FeBr3 (space group R-3), +1.2% biaxial strain in the (0001) plane
functional: rVV10
magnetization M: 0.00 μ_B/atom

MgCoO2 (space group Cm), -1% biaxial strain in the (100) plane
functional: DFT-PBE
magnetization M: 0.00 μ_B/atom

SnWO5 (space group I4mm)
functional: BLYP
calculated direct band gap: 1.469 eV

Ag1 Ta1 W3 (space group Cm), +1% uniaxial strain along [001]
functional: DFT (r2SCAN)
strain energy per atom: 1.697 meV/atom
stress along the uniaxial loading direction (positive for tension): 3.281 GPa

wurtzite gallium monophosphide
functional: DFT (LDA)
atomic volume: 20.1 Å3/atom
expt.: GaP (F-43m): volume 20.24 Å³/atom (diffraction)

Ag1 Mo1 (space group Cmmm)
functional: DFT (r2SCAN)
atomic volume: 16.2 Å3/atom

O4 Ta1 V1 (space group Cmmm), at 5 GPa
functional: DFT-PBEsol
remark: doubtful
average DOS within approximately ±0.2 eV of the Fermi level: 0.553 states/eV per atom

Ga1 S1 Sb3 Te5 (space group R3m)
functional: r2SCAN+rVV10
average DOS within approximately ±0.2 eV of the Fermi level: 0.141 states/eV per atom